Sc6Sn2O (space group P-3m1), (0001) surface, 20.4 Å film by DFT-LDA (remark: doubtful: it includes the strain energy of another functional's geometry) -> specific surface energy 1.55 J/m²
CaMg6Zn6 (space group P6/mmm), (10-11) surface, 12.6 Å film by r²SCAN+D3(BJ)-ATM -> calculated Eg 0.00 eV
ordered Cs2S0.5Se0.5 (space group R-3m, rhombohedral), Te incorporated on the S sublattice (Te_S), 1 of 4 replaced by MS-B86bl (remark: doubtful: it includes the strain energy of another functional's geometry) -> substitution energy E_sub -0.11 eV
Ta2Nb3V2N7 (space group P3m1, trigonal) by PET-OMAD-S (machine-learned potential) -> bulk elastic modulus 309 GPa
ordered W0.25Mo0.75SSe (space group P-6m2, hexagonal), neutral Se on the Mo site (Se_Mo) (next to 6 S), calculated in a cell of 36 atoms by r²SCAN+D3(BJ) (remark: doubtful) -> total spin magnetic moment of the cell 0.125 μ_B, largest atomic spin magnetic moment 0.053 μ_B
Mg2RhAl4Ge2 (space group C2/m, monoclinic), Zn incorporated on the Al sublattice (Zn_Al), 1 of 16 replaced by hybrid DFT (HSE06) -> DOS within ~0.4 eV of EF 0.145 states/eV per atom
Na2MnTeO6 (space group R3), Fe substituting for Mn, 1 in 4 by DFT (r2SCAN) (remark: doubtful) -> total spin magnetic moment of the cell 13 μ_B, largest atomic spin magnetic moment 3.416 μ_B
MgAu6Ag (space group P-6m2), Cd substituting for Au (site 2 of 2), 1 in 18 by sX-LDA (remark: doubtful) -> DOS within ~0.4 eV of EF 0.254 states/eV per atom
SrPdTe (space group P-6m2, hexagonal), (11-20) slab, 6.9 Å thick film by r²SCAN+SOC (remark: doubtful: it includes the strain energy of another functional's geometry) -> specific surface energy 0.72 J/m²
MnZnFe4O8 (space group F-43m), neutral H interstitial, 28-atom cell by HSE12s -> total spin magnetic moment of the cell 21 μ_B, largest atomic spin magnetic moment 4.134 μ_B
ordered Cs0.5Rb0.5HBrCl (space group C2, monoclinic) by vdW-DF-cx -> VRH shear modulus G 5.45 GPa, Hill-averaged Young's modulus 14.40 GPa, highest Gamma-point phonon wavenumber of the calculated cell 1203 cm-1, mixing energy relative to CsRbH2Cl4 and CsRbH2Br4 in the I422 structure 1.187 meV per atom, Hill-averaged Poisson ratio 0.321, polycrystalline P-wave velocity 2.569 km/s
Hf2Ge (space group I4/mcm, tetragonal) by DFT-LDA -> DOS within ~0.4 eV of EF 0.456 states/eV per atom
Mo2S3Te (space group Pmc21), sheet, 2 layers by sX-LDA -> calculated direct band gap 0.782 eV
Ba4Ta2O9 (space group P63/m), Bi substituting for Ba (site 3 of 3), 1 in 8 by DFT-LDA -> total spin magnetic moment of the cell 1 μ_B, largest atomic spin magnetic moment 0.282 μ_B
TiNi2Te3 (space group P21/m, monoclinic), Hf incorporated on the Ti sublattice (Hf_Ti), 1 of 4 replaced by r²SCAN+rVV10+SOC (remark: doubtful: it includes the strain energy of another functional's geometry) -> substitution energy E_sub -0.16 eV
Zr2AgS4 (space group Fd-3m, cubic), Cl incorporated on the S sublattice (Cl_S), 1 of 32 replaced by DFT (PBEsol) -> substitution energy E_sub 0.12 eV
wurtzite InP (space group P63mc) by hybrid DFT (HSE06) -> calculated widest gap in the density of states around EF 1.450 eV, calculated ε(lowest unoccupied) − ε(highest occupied) 1.450 eV [experiment: InP (P63mc): band gap 1.42 eV (nanostructure, 300 K, photoluminescence)]
Mn2Ag2AlS6 (space group C2/m, monoclinic), (010) slab, 10.1 Å thick film by hybrid DFT (HSE06) (remark: doubtful) -> electron affinity (EA) 5.28 eV
HfMo2Ga2, film with its surfaces parallel to the (100) planes, thickness ≈ 10 Å, indices referred to the ordered cell, Al substituted for the outermost Ga by hybrid DFT (HSE06) -> DOS within ~0.2 eV of EF 0.488 states/eV per atom
Cu3Si (space group P63/mmc) by hybrid DFT (HSE06) -> calculated Eg 0.00 eV
Sr2Mg3CdSb2Bi2 (space group Cm) by PET-OMat-S (machine-learned potential) -> atomic volume 31.9 Å^3/atom
YRhPO (space group P4/nmm, tetragonal) by DFT (r2SCAN) -> atomic volume 15.5 Å^3/atom
CdSnPSb (space group P1), Bi substituting for Sn, 1 in 10 by DFT-LDA (remark: doubtful) -> substitution energy E_sub 1.03 eV
PdNi4, (110) film, about 9 Å thick ({100} on the underlying cubic axes), with Au for the outermost Pd by DFT (PBEsol) -> work function 5.14 eV